## orthorhombic PdPt2Ni (Pmmm, orthorhombic), fixed CoPt2Ni cell
DFT (PBE) results
magnetization M: 0.3 Bohr magnetons per atom

## Sb2FeGaO6 (R3), -2% biaxial strain in the (0001) plane
DFT (PBEsol) results
magnetization M: 0.5 Bohr magnetons per atom

## rhombohedral NiFe (R-3m, rhombohedral), -0.5% [0001] uniaxial strain
DFT (PBE) results
magnetization M: 1.6 Bohr magnetons per atom
experiment: unstrained Fe0.5Ni0.5 (alloy, Fm-3m): saturation moment per atom = 1.65 μB (magnetisation)

## triclinic Hg2Mn3VO8 (P-1, triclinic)
DFT (r2SCAN) results
magnetization M: 1.0 Bohr magnetons per atom

## tetragonal Cs3NiCl5 (I4/mcm, tetragonal)
DFT (PBEsol) results
magnetization M: 0.2 Bohr magnetons per atom

## tetragonal iron (I4/mmm, tetragonal)
DFT (r2SCAN) results
magnetization M: 0.0 Bohr magnetons per atom
experiment: Fe (bct, I4/mmm): saturation moment per atom = 2.2 μB (40 K, 0.8 nm film on MgO(001), Au capped, polarised neutron reflection)

## tetragonal MnAgAl4 (I4/mmm, tetragonal)
DFT (PBE) results
magnetization M: 0.2 Bohr magnetons per atom

## tetragonal FeCoNi (I4mm, tetragonal)
WC results
magnetization M: 1.6 Bohr magnetons per atom
experiment: Fe0.333Co0.333Ni0.333 (alloy, Fm-3m): saturation moment per atom = 1.702 μB (5 K, SQUID magnetometry)

## cubic Rb4VS4 (P-43m, cubic), +2% (110) biaxial strain, out-of-plane dimension fixed
DFT (PBE) results
magnetization M: 0.1 Bohr magnetons per atom

## tetragonal Co2NiCu (I4/mmm, tetragonal)
DFT-LDA results
magnetization M: 1.0 Bohr magnetons per atom

## C14 Laves phase TiFe2
WC results
magnetization M: 0.4 Bohr magnetons per atom

## orthorhombic BaVF5 (Pmma, orthorhombic)
PBE+U results
magnetization M: 0.3 Bohr magnetons per atom

## Sr2FeO2I2, 2D slab
RPBE+U results
magnetization M: 0.6 Bohr magnetons per atom

## cubic BePr3PTe4 (P-43m, cubic)
DFT (PBEsol) results
magnetization M: 0.7 Bohr magnetons per atom

## K2Ni4Zn2O7 (P42/mnm)
DFT (r2SCAN) results
magnetization M: 0.0 Bohr magnetons per atom

## SrEu2Au2 (R-3)
PBE+U results
magnetization M: 2.9 Bohr magnetons per atom

## Mo4GaTe8 (F-43m), +2% biaxial strain in the (001) plane
DFT (PBE) results
magnetization M: 0.1 Bohr magnetons per atom

## LiFe2OF5 (Pc)
PBE+U results
magnetization M: 0.0 Bohr magnetons per atom

## GaMn (P4/mmm), on the lattice of NiMn
r2SCAN+rVV10 results
magnetization M: 0.0 Bohr magnetons per atom

## Ba2CoNiSe4 (P4mm)
DFT (PBE) results
magnetization M: 0.1 Bohr magnetons per atom

## tetragonal Fe2Co (I4/mmm, tetragonal)
DFT (PBE) results
remark: not the ground state
magnetization M: 1.9 Bohr magnetons per atom

## orthorhombic K5VO4 (Pmmn, orthorhombic)
DFT (r2SCAN) results
magnetization M: 0.2 Bohr magnetons per atom

## hexagonal RuBC (P-6m2, hexagonal)
DFT-LDA results
magnetization M: 0.0 Bohr magnetons per atom

## L12 Pt3Fe (Pm-3m)
DFT (PBEsol) results
remark: not the ground state
magnetization M: 1.0 Bohr magnetons per atom
experiment: Pt3Fe (disordered fcc, Fm-3m): saturation moment per atom = 1 μB (disordered by cold working, low temperature)

## Co2NCl (P3m1)
DFT (PBEsol) results
remark: doubtful
magnetization M: 0.3 Bohr magnetons per atom

## tetragonal Ni9Pt2Co (P4/mmm, tetragonal)
DFT (PBE) results
magnetization M: 0.7 Bohr magnetons per atom

## PtCoCuAl (P4mm), on the lattice of TiCoCuAl
DFT (PBEsol) results
magnetization M: 0.3 Bohr magnetons per atom

## MnCoGe (P63/mmc)
DFT-LDA results
magnetization M: 1.0 Bohr magnetons per atom
experiment: net moment = 0.927 μB/atom

## manganese phosphorus trisulfide, 2D slab
DFT (PBE) results
remark: not the ground state
magnetization M: 0.9 Bohr magnetons per atom

## tetragonal Na2Mn2CS (P4mm, tetragonal)
LAK results
magnetization M: 0.7 Bohr magnetons per atom

## Co3Al (P-3m1), -3% uniaxial strain along [11-20], other dimensions held
DFT (PBE) results
magnetization M: 0.0 Bohr magnetons per atom

## monoclinic Rb2K4Cr2O7 (P21/c, monoclinic)
DFT (r2SCAN) results
magnetization M: 0.0 Bohr magnetons per atom